DFT (r2SCAN) run on Al2AsBi (I-42d) finished: lattice constant a = 6.023 Å, lattice constant c = 11.95 Å
DFT (PBEsol) run on CsGdZnTe3 (Cmcm) finished: lattice constant a = 4.372 Å, lattice constant b = 16.79 Å, lattice constant c = 11.58 Å; vs experiment: a = 4.416, b = 16.715, c = 11.699 Å (153 K, diffraction, on the paper's own axes)
DFT (r2SCAN) run on Co2Ni2Ge3Si5 (Cm), iron atom occupying a cobalt lattice site (Fe_Co) (next to 4 Ge and 4 Si), 16.7% Fe substitution finished: lattice constant a = 12.81 Å, lattice constant b = 3.847 Å, lattice constant c = 6.665 Å, mean distance from the doped site to its 8 nearest neighbours = 2.347 Å, change in volume per atom = 0.072 %
DFT (r2SCAN) run on Si11C (P-4m2) finished: lattice constant a = 3.721 Å, lattice constant c = 15.88 Å
DFT (r2SCAN) run on Ti2CoCu (P4mm), niobium atom occupying a titanium lattice site (Nb_Ti) (next to 2 Co, 4 Cu and 8 Ti), site fraction 1/16 finished: lattice constant a = 3.049 Å, lattice constant c = 5.973 Å, mean distance from the doped site to its 14 nearest neighbours = 2.863 Å, change in volume per atom = 0.350 %
DFT (PBEsol) run on ordered In0.5Ga0.5Se (Pmn21) finished: lattice constant a = 3.967 Å, lattice constant b = 4.510 Å, lattice constant c = 10.60 Å
DFT (PBEsol) run on IrAu2Zn5 (Fmmm) finished: lattice constant a = 5.624 Å, lattice constant b = 5.635 Å, lattice constant c = 14.58 Å, density = 13.12 g/cm³, mean distance to the nearest neighbour = 2.661 Å, mean distance from Ir to its 12 nearest neighbours = 2.698 Å
DFT (PBEsol) run on Ca2LaGa6 (P-31m) finished: lattice constant a = 7.352 Å, lattice constant c = 4.337 Å
DFT (r2SCAN) run on ZrNb2WN4 (P3m1) finished: lattice constant a = 2.977 Å, lattice constant c = 11.28 Å, density = 9.919 g/cm³, mean distance to the nearest neighbour = 2.181 Å, shortest distance between two atoms = 2.126 Å
DFT (r2SCAN) run on ordered HgSe0.5Te0.5 (P3m1) finished: lattice constant a = 4.517 Å, lattice constant c = 22.13 Å
DFT (r2SCAN) run on Pd2AsTe (P21/c), Sn substituting for As, 1 in 8 finished: lattice constant a = 8.275 Å, lattice constant b = 6.602 Å, lattice constant c = 5.878 Å, mean distance from the doped site to its 7 nearest neighbours = 2.775 Å, change in volume per atom = 1.022 %
DFT (r2SCAN) run on Ga3N2P (Cm), sulfur atom occupying a nitrogen lattice site (S_N) (site 3 of 4), site fraction 1/12 finished: lattice constant a = 12.80 Å, lattice constant b = 3.459 Å, lattice constant c = 8.155 Å, mean distance from the doped site to its 4 nearest neighbours = 2.346 Å, change in volume per atom = 3.987 %
DFT (r2SCAN) run on ordered Mg0.25Zn0.75S (I-42m) finished: lattice constant a = 5.459 Å, lattice constant c = 10.89 Å
DFT (r2SCAN) run on BaYB12 (Fm-3m), lanthanum atom occupying a barium lattice site (La_Ba), site fraction 1/4 finished: lattice constant a = 8.320 Å, mean distance from the doped site to its 24 nearest neighbours = 3.046 Å, change in volume per atom = -0.946 %
DFT (PBEsol) run on Ba2Au3AgGa4 (C222), lanthanum atom occupying a barium lattice site (La_Ba), site fraction 1/6 finished: lattice constant a = 6.435 Å, lattice constant b = 6.484 Å, lattice constant c = 10.45 Å, mean distance from the doped site to its 18 nearest neighbours = 3.490 Å, change in volume per atom = -1.512 %
DFT (r2SCAN) run on NbMo3Al2C2 (P3m1), tin atom occupying an aluminum lattice site (Sn_Al) (next to 6 Al, 3 Mo and 3 Nb), site fraction 1/8 finished: lattice constant a = 3.051 Å, lattice constant c = 13.61 Å, mean distance from the doped site to its 12 nearest neighbours = 2.956 Å, change in volume per atom = 1.162 %